Simulation summary

Calculations on Ag1 Cu2 Sb1 Te4 in I-42m, tetragonal ((110) plane strained biaxially by -1.5%) with GGA-PBEsol yield a calculated band gap of 0.00 eV. Calculations on In3 S6 Sb2 Y1 in Cm, monoclinic with HSE yield a calculated band gap of 1.61 eV. Calculations on ordered CaMg2Te1.5S1.5 in C2/m, monoclinic with HSE yield a calculated band gap of 2.18 eV. Calculations on Pt1 S2 Sn1 Te2 in P2/m, monoclinic (ε = -3.6% along [100], all other strain components zero) with r2SCAN+rVV10+SOC yield a calculated band gap of 0.00 eV. Calculations on Mg1 Sn2 Y1 in P4/mmm, tetragonal with rVV10 yield a calculated band gap of 0.00 eV. With HSEsol, we obtain for MnP-type IrSi in Pnma, orthorhombic a calculated band gap of 0.00 eV. With mBEEF, we obtain for Hg6 S1 Se5 in P3m1, trigonal (at the lattice parameters of Cd6SSe5) a calculated band gap of 0.00 eV. With HSE, we obtain for Ir1 La1 P1 in P6_3/mmc, hexagonal a calculated band gap of 0.00 eV. In experiments on Ir1 La1 P1 (I41md), the band gap is 0 eV (a metal, no gap). With r²SCAN, we obtain for As1 La2 O2 P1 Pd2 in P4mm, tetragonal a calculated band gap of 0.00 eV. With M06, we obtain for wurtzite CdS in P6_3mc, hexagonal ((0001) plane strained biaxially by +3%) a calculated band gap of 2.50 eV. Experiment gives unstrained CdS (P63mc) a band gap of 2.42 eV. With HSE, we obtain for Na2TeO4 in I4/mmm (remark: doubtful: two programs disagree under PBEsol) a calculated band gap of 3.11 eV. Calculations on ordered Mg0.25Cd0.5Hg0.25Te in Amm2, orthorhombic with MGGAC yield a calculated band gap of 1.62 eV. With GW (G0W0@r2SCAN), we obtain for As2 B3 Sb1 in P3m1, trigonal a calculated band gap of 1.35 eV. Calculations on C4 Si1 Ta2 Ti1 in P2/m, monoclinic with GGA-PBEsol yield a calculated band gap of 0.00 eV. Calculations on Bi1 Na2 Te4 Y1 in P2/m, monoclinic ((100) plane strained biaxially by +1%) with DSH yield a calculated band gap of 1.97 eV. With HISS, we obtain for Ga1 Se3 Sn1 in P-31m, trigonal ((0001) plane strained biaxially by +0.75%) a calculated band gap of 0.68 eV. With HSE, we obtain for Li3 Se2 Ta1 Te2 in Cmm2, orthorhombic (ε = +1.5% along [010], all other strain components zero) a calculated band gap of 2.81 eV. Calculations on scheelite LuNbO4 in I4_1/a, tetragonal with HSE yield a calculated band gap of 5.50 eV. With GW (G0W0@HSE06), we obtain for Br2 Ca1 Zn1 in R-3m, rhombohedral a calculated band gap of 4.51 eV. Calculations on As1 In1 Te1 Zn1 in R3m, rhombohedral (at the lattice parameters of ZnInAsSe) with GGA-PBEsol yield a calculated band gap of 0.56 eV. Calculations on Al3 Cu1 Ir2 Y3 in P-62m, hexagonal with r2SCAN+rVV10 yield a calculated band gap of 0.00 eV. With B3PW91, we obtain for ordered In0.6Al0.4P in I-4m2, tetragonal a calculated band gap of 2.42 eV. Experiment gives In0.6Al0.4P (alloy, P63mc) a band gap of 2.23 eV (nanostructure, 300 K, photoluminescence). With DD-RSH-CAM, we obtain for Cu2 Fr2 Te4 Ti1 in C222, orthorhombic a calculated band gap of 2.12 eV. With HSE, we obtain for Ca2 Cl5 Rb1 in Immm, orthorhombic (+3.6% [010]/[100] shear strain) a calculated band gap of 6.14 eV.